First-principles data

Ni3Al5 (C2/m), under biaxial strain of -1.5% in the (001) plane
functional: r²SCAN
electronic DOS in a window of about ±0.2 eV centered on the Fermi energy: 0.303 states/eV per atom
energy relative to the unstrained structure: 3.704 meV per atom
direction-averaged in-plane stress σip (positive for tension): -3.007 GPa

Ti2NbCu6 (P6/mmm)
functional: LDA+SOC
electronic DOS in a window of about ±0.2 eV centered on the Fermi energy: 0.565 states/eV per atom

V2WRe2 (R-3m)
functional: r2SCAN+rVV10
electronic DOS in a window of about ±0.2 eV centered on the Fermi energy: 0.486 states/eV per atom

AgAuO2 (Cmcm), lattice fixed to that of NaAuO2
functional: GGA-PBEsol
electronic DOS in a window of about ±0.2 eV centered on the Fermi energy: 0.140 states/eV per atom

VMnFe4 (F-43m)
functional: SCAN
remark: doubtful
electronic DOS in a window of about ±0.2 eV centered on the Fermi energy: 0.503 states/eV per atom
spin polarization near EF: -47.59 %
largest local spin magnetic moment μ_spin: 3.783 μ_B

Rb3NiH6 (Fm-3m)
functional: PBEsol+SOC
electronic DOS in a window of about ±0.2 eV centered on the Fermi energy: 0.319 states/eV per atom

TiRh7 (Fm-3m), under biaxial strain of -1% in the (110) plane
functional: MS-B86bl
remark: doubtful: the k-mesh, or the interpolation on it, may be too coarse
electronic DOS in a window of about ±0.2 eV centered on the Fermi energy: 0.801 states/eV per atom

Al (R-3m)
functional: r2SCAN+SOC
electronic DOS in a window of about ±0.2 eV centered on the Fermi energy: 0.381 states/eV per atom
average band velocity magnitude at EF: 13.01 10⁵ m/s

Ca2MgAg4Cd3 (P-4m2)
functional: HSE
electronic DOS in a window of about ±0.2 eV centered on the Fermi energy: 0.355 states/eV per atom

InBi (P4/mmm)
functional: LDA
electronic DOS in a window of about ±0.2 eV centered on the Fermi energy: 0.590 states/eV per atom

Mn3Al (P63/mmc), lattice fixed to that of Mn3Ga
functional: GGA-PBEsol
electronic DOS in a window of about ±0.2 eV centered on the Fermi energy: 1.561 states/eV per atom
spin polarization near EF: 55.23 %
largest local spin magnetic moment μ_spin: 1.009 μ_B
MCA energy (positive for easy-axis anisotropy): -0.167 meV per atom
Ku: -2.357 MJ/m³
μ_orb of the most magnetic element: -0.002 μ_B

V2O (P-3m1)
functional: GGA-PBEsol
electronic DOS in a window of about ±0.2 eV centered on the Fermi energy: 0.700 states/eV per atom
average band velocity magnitude at EF: 2.487 10⁵ m/s

PdSn4 (Ccce), +3% uniaxial deformation along [100]
functional: GGA-PBEsol
electronic DOS in a window of about ±0.2 eV centered on the Fermi energy: 0.410 states/eV per atom
uniaxial stress (+ tensile, − compressive): 2.417 GPa

HfNbCoSi2 (I-4m2)
functional: GGA-PBEsol
electronic DOS in a window of about ±0.2 eV centered on the Fermi energy: 1.074 states/eV per atom

NiPd4In (Cmmm), at 1.5 gigapascals
functional: GGA-PBEsol
electronic DOS in a window of about ±0.2 eV centered on the Fermi energy: 0.938 states/eV per atom
spin polarization near EF: -36.88 %
largest local spin magnetic moment μ_spin: 0.423 μ_B

SnTe3 (P4/nmm)
functional: GGA-PBEsol
electronic DOS in a window of about ±0.2 eV centered on the Fermi energy: 0.467 states/eV per atom

Cu2Ge2SSe3 (I4/mmm), at 4 gigapascals
functional: GGA-PBEsol
electronic DOS in a window of about ±0.2 eV centered on the Fermi energy: 0.466 states/eV per atom

Co5NiCu (I4mm)
functional: HSE
electronic DOS in a window of about ±0.2 eV centered on the Fermi energy: 0.366 states/eV per atom
spin polarization near EF: -50.00 %
largest local spin magnetic moment μ_spin: 2.106 μ_B

ordered Sr0.2Ca0.8Ag (P4/mmm), under biaxial strain of +1% in the (001) plane
functional: HISS
electronic DOS in a window of about ±0.2 eV centered on the Fermi energy: 0.582 states/eV per atom

Cd3HgS4 (Pm-3m)
functional: HSE
electronic DOS in a window of about ±0.2 eV centered on the Fermi energy: 0.099 states/eV per atom

RuFeCo4 (Pmmm)
functional: PBEsol+SOC
electronic DOS in a window of about ±0.2 eV centered on the Fermi energy: 1.470 states/eV per atom
largest local spin magnetic moment μ_spin: 2.456 μ_B
maximum absolute m_orb over all atomic sites: 0.072 μ_B

Mn2AlB2 MAB phase (Cmmm), -2% uniaxial deformation along [001]
functional: HSE
electronic DOS in a window of about ±0.2 eV centered on the Fermi energy: 0.101 states/eV per atom
spin polarization near EF: 99.00 %
largest local spin magnetic moment μ_spin: 0.617 μ_B
energy relative to the unstrained structure: 6.384 meV per atom
uniaxial stress (+ tensile, − compressive): -11.85 GPa
experiment: unstrained Mn2AlB2 (Cmmm): ordered moment = 0.71 μB (for Mn, 1.6 K, neutron powder diffraction)

CuMn3Ag2 (Pm)
functional: GAM
electronic DOS in a window of about ±0.2 eV centered on the Fermi energy: 0.513 states/eV per atom
spin polarization near EF: 8.63 %
largest local spin magnetic moment μ_spin: 3.847 μ_B

Pd2AuAgSn4 (P-3m1), +1.5% uniaxial deformation along [0001]
functional: r²SCAN
electronic DOS in a window of about ±0.2 eV centered on the Fermi energy: 0.341 states/eV per atom
uniaxial stress (+ tensile, − compressive): 1.308 GPa